Calculated properties

WPd3Cu2 in P4/mmm, (110) surface, 5.9 Å film | EAM (force field) | E_surf: 1.74 J/m²
ordered Ti2Ga0.5Al0.5N in #187, neutral vacant Ti site (Va_Ti) (site 2 of 2), pure-element reservoirs, 32-atom supercell | hybrid DFT (HSE06) (remark: doubtful: it includes the strain energy of another functional's geometry) | E_f: 3.33 eV
In3SnBi(1 0 0) surface in #12, 11.4 Å thick film | hybrid DFT (HSE06) | calculated bandgap: 0.00 eV
Ta2NbMo5(1 0 0) surface in #139, 11.2 Å thick film | r²SCAN+SOC | workfunction: 4.55 eV
Ni8P in #139, Ni-site Pt (Pt_Ni) (next to 11 Ni and 1 P), 1 in every 24 substituted | PET-OMat-S (machine-learned potential) | ΔE_sub: -0.13 eV
CdSnO3 in Pnma | hybrid DFT (HSE06) | lattice parameter a: 5.585 Å | b: 7.902 Å | unit-cell edge length c: 5.469 Å [experiment: a = 5.575, b = 7.871, c = 5.459 Å (powder, on the paper's own axes)]
Ta3Mo in #11 | rev-vdW-DF2 (remark: doubtful: it includes the strain energy of another functional's geometry) | ΔE_f: -0.10 eV atom⁻¹
IrCo2 in C2/m, (001) surface, 5.8 Å film | DFT-PBEsol | avg. NN distance r_NN: 2.457 Å | vertical distance between the film's topmost and bottommost nuclei: 4.079 Å | closest atom–atom distance: 2.432 Å
Mg3Ga in #166 | DFT (r2SCAN) | mean atomic volume: 20.0 Å³ per atom
HfSi2C3 in #44, Hf-site La (La_Hf), 1 in every 9 substituted | r²SCAN+rVV10 | ΔE_sub: 2.75 eV
CaY2O4 in #63 | DFT (LDA) | mean atomic volume: 13.5 Å³ per atom
HfPt4S4Se6 in #8 | r²SCAN+D3(BJ)-ATM+SOC | calculated bandgap: 0.52 eV